Computed values

Compound	Symmetry	Case	experiment	Theory	Remark	Atomic volume [Å³/atom]
BaAlSiH	P3m1	-	-	vdW-DF-cx	-	20.7
MnCoPt6	P4mm	uniaxial [100] strain of +1%	-	PET-OMat-S (machine-learned potential)	-	14.9
Ca3ZnO4	Imm2	-	-	r²SCAN	-	15.2
HfTiGe2	Pmma	+2.4% biaxial strain in the (001) plane	-	MACE-MPA-0 (machine-learned potential)	doubtful	17.9
Ca3CSe	Pm-3m	-	-	rSCAN	-	24.0
Ag2MgGeS4	Ama2	-	-	GGA-PBEsol	-	21.8
SiO2	R32	-	SiO2 (P3221): volume 12.56 Å³/atom (diffraction)	rigid-ion Morse (force field)	-	16.2
TaW2ReSe8	Pmm2	uniaxial [001] strain of -0.8%	-	PBE+D3(BJ)	-	19.7
cubic diamond (C)	-	-	volume 5.67 Å³/atom (293 K, diffraction)	DFT-LDA	-	5.5
NaLaZr2O6	Fm-3m	-	-	GGA-PBE	-	14.2
TaSi3C4	P3m1	-	-	rev-vdW-DF2	-	11.4
FeCo2Ni4	R-3m	-	-	PET-OMat-S (machine-learned potential)	-	10.9
rutile SnO2	-	-	volume 11.91 Å³/atom (diffraction)	GGA-PBE	-	12.8
Rb2PbO3	Cmcm	-	Rb2PbO3 (Cmc21): volume 20.34 Å³/atom (diffraction)	GGA-PBEsol	-	20.2
ScGe2SbTe5	P3m1	(0001)-plane biaxial strain: -1%	-	rev-vdW-DF2	-	28.8
ordered Mg0.2Zn0.8O	Imm2	-	-	rigid-ion Morse (force field)	-	11.7
Au4InBi	R3	uniaxial [0001] strain of +3%	-	PET-MAD-S 1.6 (machine-learned potential)	-	21.1
orthorhombic As	-	at 1 gigapascals	As (Cmce) at ambient pressure: volume 22.13 Å³/atom (diffraction)	DFT-LDA	-	21.4
Li3TaNb2O9	Cm	-	-	GGA-PBEsol	-	12.3
ordered LiCl0.5I0.5	R-3m	-	-	GGA-PBEsol	-	21.7
ordered Hf0.5Zr0.5O2	Pc	(001)-plane biaxial strain: +0.8%	-	GGA-PBEsol	-	11.2
Cu2InScO4	C2/m	-	-	GGA-PBE	-	13.8
B2 TiNi	Pm-3m	at 9 GPa	TiNi (P21/m) at ambient pressure: volume 13.64 Å³/atom (diffraction)	GGA-PBE	-	13.0
ordered Sc0.8In0.2N	R-3m	(10-10)-plane biaxial strain: +0.75%	-	PET-MAD-S 1.6 (machine-learned potential)	-	11.6